First-principles data

## ytterbium dialuminide (space group Fd-3m, #227)
vdW-DF-cx results
formation enthalpy: -0.5 eV per atom

## MgS (space group F-43m)
LDA results
formation enthalpy: -1.5 eV per atom
experimental value: MgS (Fm-3m): formation enthalpy -346 kJ/mol (298.15 K)

## lead tetraborate (space group Pmn2<sub>1</sub>, #31)
r²SCAN results
formation enthalpy: -2.4 eV per atom
experimental value: formation enthalpy -2858 kJ/mol (298 K)

## 2H-stannic sulfide (space group P-3m1, #164)
HSE06 results
cell parameter a: 3.665 Å
lattice constant c: 6.786 Å
experimental value: a = 3.649, c = 5.902 Å (single crystal, grown by chlorine vapor transport, 730-680 C, X-ray diffraction)

## Heusler AlMn<sub>2</sub>V
BEEF-vdW results
cell parameter a: 5.828 Å
experimental value: a = 5.932 Å (L2_1)

## CsCl-type AgMg
PBE0 results
formation enthalpy: -0.2 eV per atom
experimental value: formation enthalpy -36.9 kJ/mol, or -0.191 eV per atom (at 273 K, by solution calorimetry)

## PbVO3Cl (space group Pnma)
HSE06 results
formation enthalpy: -1.9 eV per atom

## S<sub>3</sub>SnTl<sub>2</sub> (space group C2/m, #12)
SCAN results
formation enthalpy: -0.5 eV per atom

## B2 FeTi
BEEF-vdW results
longitudinal sound speed: 6.98 km/s
transverse sound velocity: 3.88 km/s
θ<sub>D</sub>: 544 K
experimental value: Debye temperature 529 K (CsCl type, Mossbauer lattice temperature from 78-295 K slope, bare Fe atom mass assumed, 57Fe Mossbauer recoil-free fraction)

## orthorhombic iron ditelluride
r2SCAN-L results
mean atomic volume: 21 Å^3/atom
experimental value: volume 21.44 Å³/atom (diffraction)

## O<sub>12</sub>Rb<sub>2</sub>Se<sub>4</sub>Zn<sub>3</sub> (space group P2<sub>1</sub>/c, #14), using the r²SCAN-relaxed structure
PBE0 results
calculated smallest direct gap: 6.43 eV

## calcium dicarbide (space group I4/mmm, #139)
vdW-DF2 results
formation enthalpy: -0.3 eV per atom
experimental value: formation enthalpy -62.7 kJ/mol (298 K)